| Formula | Symmetry | System | Functional | Remark | Result | experimental value |
|---|---|---|---|---|---|---|
| CClN | Pmmn | - | HSE06+D3 | - | calculated minimum direct band gap 7.438 eV | - |
| silver lead tin oxide Ag2PbSnO4 | #187 | - | HSE06@PBE | - | calculated minimum direct band gap 1.657 eV | - |
| magnesium zinc molybdenum oxide MgZnMo2O8 | #3 | - | mBJ | - | calculated minimum direct band gap 3.088 eV | - |
| indium titanium oxide In2Ti2O7 | #12 | (001) in-plane biaxial strain of +2%, no out-of-plane cell relaxation | mBJ | - | calculated minimum direct band gap 4.502 eV | - |
| In2Al4As3Bi3 | P3m1 | on the lattice of In2Al4As3Sb3 | r2SCANh | doubtful: the k-mesh, or the interpolation on it, may be too coarse | calculated minimum direct band gap 0.256 eV | - |
| cadmium tin oxide CdSn3O4 | #107 | under 6 GPa pressure | HSE06+D3 | - | calculated minimum direct band gap 1.605 eV | - |
| SnGe4SiN8 | #6 | strained +3.6% in shear between [100] and [010] | DFT-PBEsol | - | calculated minimum direct band gap 1.901 eV | - |
| gamma-gallium(II) selenide | #160 | under 1.5 GPa pressure | HSE06+D3 | - | calculated minimum direct band gap 1.823 eV | GaSe (R3m) at ambient pressure: band gap = 2.0 eV |
| In2STe2 | Imm2 | - | DFT-PBEsol | - | calculated minimum direct band gap 0.870 eV | - |
| Sn3GeO8 | #47 | (010)-plane biaxial strain: +0.5% | DFT-r2SCAN | - | calculated minimum direct band gap 1.442 eV | - |
| SOCl2 | P21/c | at 1 GPa | DD-PBE0 | - | calculated minimum direct band gap 5.809 eV | - |
| barium nickel chloride BaNiCl6 | #166 | - | DFT-HSE06 | - | calculated minimum direct band gap 1.044 eV; median energy of optical transitions 3.037 eV | - |